C49 HfGe2
functional: r²SCAN
lattice constant a: 3.779 Å
lattice constant b: 15.00 Å
lattice constant c: 3.749 Å
density: 10.12 g/cm³
mean distance to the nearest neighbour: 2.666 Å
observed: a = 3.793 Å (polycrystal, powder X-ray diffraction, on the paper's own axes)

CaIn2SiO6 (Cc, no. 9), -2.4% (001) biaxial strain
functional: r²SCAN
lattice constant a: 10.52 Å
lattice constant b: 8.910 Å
lattice constant c: 5.643 Å
density: 5.158 g/cm³
mean distance to the nearest neighbour: 1.890 Å
shortest distance from O to its first shell of neighbours: 1.609 Å

zeta′-Au5Sn, -4.5% (11-20) biaxial strain
functional: r²SCAN
lattice constant a: 5.107 Å
lattice constant c: 13.88 Å
mean distance to the nearest neighbour: 2.833 Å
shortest distance from Sn to its first shell of neighbours: 2.834 Å
strain normal to the (11-20) plane: 10.61 %
observed: unstrained Au5Sn (R32): a = 5.092, c = 14.333 Å (diffraction)

CuMoF6 (R-3, no. 148)
functional: PBEsol
lattice constant a: 5.074 Å
lattice constant c: 14.05 Å
density: 4.349 g/cm³
mean distance to the nearest neighbour: 1.936 Å

Mn2Fe2Pd3 (Imm2)
functional: PBEsol
remark: doubtful
lattice constant a: 2.640 Å
lattice constant b: 3.549 Å
lattice constant c: 18.94 Å
density: 10.12 g/cm³
mean distance to the nearest neighbour: 2.493 Å
shortest distance from Mn to its first shell of neighbours: 2.374 Å

double perovskite Ba2YSbO6
functional: HSE06
lattice constant a: 8.414 Å
density: 6.481 g/cm³
mean distance to the nearest neighbour: 2.209 Å
shortest distance from Y to its first shell of neighbours: 2.219 Å
longest distance from Y to its first shell of neighbours: 2.219 Å
observed: a = 8.403 Å

MgAu2Ga (Fm-3m, no. 225)
functional: r²SCAN
lattice constant a: 6.473 Å
density: 11.95 g/cm³
mean distance to the nearest neighbour: 2.803 Å
shortest distance from Mg to its first shell of neighbours: 2.803 Å
longest distance from Mg to its first shell of neighbours: 2.803 Å

HfTaC2 (R-3m)
functional: r²SCAN
lattice constant a: 3.208 Å
lattice constant c: 15.77 Å
density: 13.59 g/cm³
mean distance to the nearest neighbour: 2.258 Å
shortest distance from Hf to its first shell of neighbours: 2.299 Å
longest distance from Hf to its first shell of neighbours: 2.299 Å
observed: Ta0.5Hf0.5C (alloy, rock salt, Fm-3m): density = 13.6 g/cm³ (X-ray diffraction)

LaTlSe2 (R-3m, no. 166)
functional: r²SCAN
lattice constant a: 4.414 Å
lattice constant c: 23.01 Å
density: 6.431 g/cm³
mean distance to the nearest neighbour: 3.111 Å

Tl3SeO4F (I4/mcm, no. 140)
functional: r²SCAN
lattice constant a: 7.547 Å
lattice constant c: 11.83 Å
density: 7.640 g/cm³
mean distance to the nearest neighbour: 2.162 Å
shortest distance from O to its first shell of neighbours: 1.661 Å
longest distance from O to its first shell of neighbours: 1.661 Å

LaAsO4 (I41/amd), -3% biaxial strain in the (001) plane
functional: HSE06
lattice constant a: 7.181 Å
lattice constant c: 6.707 Å
density: 5.336 g/cm³
mean distance to the nearest neighbour: 1.801 Å
shortest distance from La to its first shell of neighbours: 2.374 Å
longest distance from La to its first shell of neighbours: 2.611 Å

Cr5B3 (I4/mcm, no. 140)
functional: r²SCAN
lattice constant a: 5.410 Å
lattice constant c: 9.862 Å
density: 6.729 g/cm³
mean distance to the nearest neighbour: 2.076 Å
shortest distance from B to its first shell of neighbours: 1.806 Å
longest distance from B to its first shell of neighbours: 2.465 Å
observed: a = 5.473 Å (tetragonal)